Simulation summary

PET-MAD-S 1.6 (machine-learned potential) run on δ-CsPbI3 in Pnma finished: volume = 46.1 Å3/atom; vs experimental value: volume 44.39 Å³/atom (293 K, diffraction)